Computed values

elpasolite Rb2KScF6 in #225 by DFT-PBEsol → atomic volume 18.3 Å^3/atom [experimental value: volume = 18.34 Å³/atom (300 K, diffraction)]
ruthenium niobium oxide RuNbO4 in #65 by MACE-MPA-0 (machine-learned potential) → polycrystalline shear modulus in the Voigt-Reuss-Hill approximation 58.81 GPa, isotropic Young's modulus in the Voigt–Reuss–Hill (VRH) scheme 160.9 GPa
Ni-Au-Sn compound NiAuSn8 in #21, uniaxial strain ε = -1.5% along [010] by MACE-MPA-0 (machine-learned potential) → atomic volume 24.6 Å^3/atom
CeOS in F-43m by WC (remark: doubtful) → conduction-band effective mass 3.73 m_e
tantalum vanadium oxide Ta3VO10 in #6 by DFT-PBE → mh* (harmonic average over directions) 2.602 m_e
CdHgS2 in Cm, -0.5% uniaxial strain along [100] by DFT-PBEsol → E(ε) − E(0) 0.115 meV/atom, uniaxial stress (tension positive) -0.237 GPa
Sc3InN4 in C2/m, at 4.5 GPa by SevenNet-l3i5 (machine-learned potential) → atomic volume 11.7 Å^3/atom
Pd-Ni compound PdNi in #164 by SevenNet-l3i5 (machine-learned potential) (remark: without LO-TO splitting) → highest-frequency Γ mode without LO–TO splitting 291 cm^-1
C (carbon), 2D form, uniaxial strain of -1% in the sheet plane, transverse to the shortest primitive vector by PET-OMAD-S (machine-learned potential) (remark: without LO-TO splitting) → highest-frequency Γ mode without LO–TO splitting 1605 cm^-1
InTe, sheet by DFT-PBE → ionization potential 5.27 eV
Cd4PTe2Br in Pmm2, +2.4% uniaxial strain along [100] by GLLB-SC → mh* (harmonic average over directions) 0.385 m_e
Hf-V compound Hf2V in #164, -2% (0001) biaxial strain by DFT-PBE → unit-cell edge length a 3.081 Å, lattice constant c 14.04 Å, density 11.74 g/cm3, mean NN distance 2.797 Å, min. Hf–1NN distance 2.855 Å, d_max from Hf to its first coordination shell 3.201 Å
Fe-Co-Pt-Ni compound Fe2CoPt5Ni2 in #99, +1% biaxial strain parallel to (100), zero out-of-plane strain by DFT-PBE → mean NN distance 2.681 Å, min. Pt–1NN distance 2.653 Å, d_max from Pt to its first coordination shell 2.740 Å
K2SbNbO6 in Pm by SevenNet-l3i5 (machine-learned potential) → lowest Γ-point phonon frequency excluding acoustic modes (imaginary reported as negative) 111.0 cm^-1
HfO2 (hafnia) in #29 by DFT-PBE → static dielectric constant ε0 23.3 [experimental value: HfO2 (orthorhombic ferroelectric, Pca21): static permittivity = 30 (approximate value, polycrystalline film)]
rock-salt hafnium monocarbide in #225, uniaxial strain ε = -2% along [001] by DFT-PBE (remark: without LO-TO splitting) → highest-frequency Γ mode without LO–TO splitting 491 cm^-1
yttrium aluminum nitride YAlN2 in #156 by DFT-PBEsol → conduction-band effective mass 0.25 m_e
Mn-Fe-Ni compound MnFeNi6 in #123, -0.8% (001) biaxial strain by WC → magnetic moment per atom 1.23 μ_B/atom
cubic Ba2BiTaO6 in Fm-3m, +0.75% uniaxial strain along [001] by DFT-PBEsol → conduction-band effective mass 0.66 m_e
ordered Zr0.5Ti0.5CoSi2 in #6, +2% (100) biaxial strain by DFT-PBEsol → d_max from Co to its first coordination shell 2.578 Å, perpendicular strain ε⊥ along the (100) normal -1.547 %
PbZrO3 (PZO) in #87 by DFT-PBE → heat of formation -2.47 eV atom⁻¹
MgI2 (magnesium iodide), 2D form by HSE06@PBE → computed min. direct gap 5.089 eV
ZnNi2O4 in Imma, -1.5% uniaxial strain along [100] by DFT-PBEsol → electronic density of states near the Fermi level (within about 0.4 eV) 0.548 states/eV per atom, spin polarisation in the vicinity of the Fermi level 14.14 %, highest spin magnetic moment among all atomic sites 0.984 μB, E(ε) − E(0) 0.924 meV/atom, uniaxial stress (tension positive) -2.235 GPa
scandium tantalum chloride ScTaCl8 in #3, +2% (001) biaxial strain by hybrid DFT (HSE06) → computed min. direct gap 3.226 eV